HfZrS3O (Amm2)
functional: SevenNet-0 (machine-learned potential)
elastic Debye temperature: 339.6 K

BC8 Si(001), slab thickness 6.7 Å, H-passivated
functional: rev-vdW-DF2
electron affinity: 3.56 eV

SnPbSe2(11-20) (R-3m, No. 166), slab thickness = 4.3 Å
functional: DFT-PBE
calculated smallest direct gap: 1.403 eV

ZrN(10-10) (P63/mmc, No. 194), slab thickness = 10.9 Å
functional: DFT-PBEsol
remark: doubtful: it includes the strain energy of another functional's geometry
surface energy: 2.39 J/m2

stishovite (SiO2), (100)-oriented surface, slab thickness = 12.6 Å
functional: HSE06@PBE
calculated smallest direct gap: 6.679 eV
experiment: bulk SiO2 (P42/mnm): optical gap = 8.75 eV (single crystal, 290 K, optical absorption threshold)

CoIn2Na3O6 (C2/m, No. 12)
functional: WC
calculated widest gap near the Fermi level: 1.238 eV
calculated gap between filled and empty levels: 1.238 eV

ordered ZnSn0.5Si0.5O3 (R3, No. 146), Si_i^0 center, 40-atom supercell, referenced to the pure elements
functional: DFT-PBE
remark: doubtful
formation energy: 3.25 eV

TiHfN(100) (Cmmm, No. 65), slab thickness = 3.5 Å
functional: DFT-PBEsol
mean distance to the nearest neighbour: 2.091 Å
distance between the film's outermost nuclei: 2.554 Å
shortest distance between two atoms: 2.016 Å

alpha-Bi2O3 (P21/c), (010) surface, 16.2 Å film
functional: rSCAN
ionization energy: 5.28 eV

Ti2NbCN2 (Immm), (001) surface, 4.6 Å film
functional: DFT-PBEsol
density of states within about 0.2 eV of the Fermi level: 0.439 states/eV per atom

L10 PtNi(110), slab thickness = 5.7 Å
functional: PET-OMat-S (machine-learned potential)
surface energy: 2.17 J/m2

LiInS2 (R3m)
functional: MACE-MPA-0 (machine-learned potential)
lowest optical phonon at the zone centre (negative if imaginary): 72.48 cm⁻¹

Rb2SiF6 (Fm-3m, No. 225)
functional: optB88-vdW
remark: doubtful: it includes the strain energy of another functional's geometry
formation energy: -3.33 eV/atom
experiment: formation enthalpy = -2838 kJ/mol (single crystal, 298 K)

SnHfGe2O8 (P2)
functional: r2SCAN+rVV10
calculated band gap: 3.02 eV

Heusler TiRu2Al (Fm-3m), (110) surface, 12.8 Å film
functional: DFT-PBE
work function: 4.38 eV

Zr2HfS6(11-20) (P-3m1, No. 164), slab thickness = 9.4 Å
functional: r2SCAN+rVV10
ionization energy: 5.42 eV